crystal; space group; measured; functional; result
Cs₃GdHg₃O₆; No. 166; -; PBE; "largest atomic moment 6.81 μB; magnetisation 0.21 T; lead of parallel spins over the best other order 0.0 meV per magnetic atom"
Tl2CdF4; I4/mmm; -; HSE06; calculated band gap 3.90 eV
GeLaSc; No. 139; -; r2SCAN; density 5.45 g/cm³
RbNbO3; P4mm; RbNbO3 (P-1): volume = 17.24 Å³/atom (diffraction); r²SCAN+rVV10; volume 13.6 Å³ per atom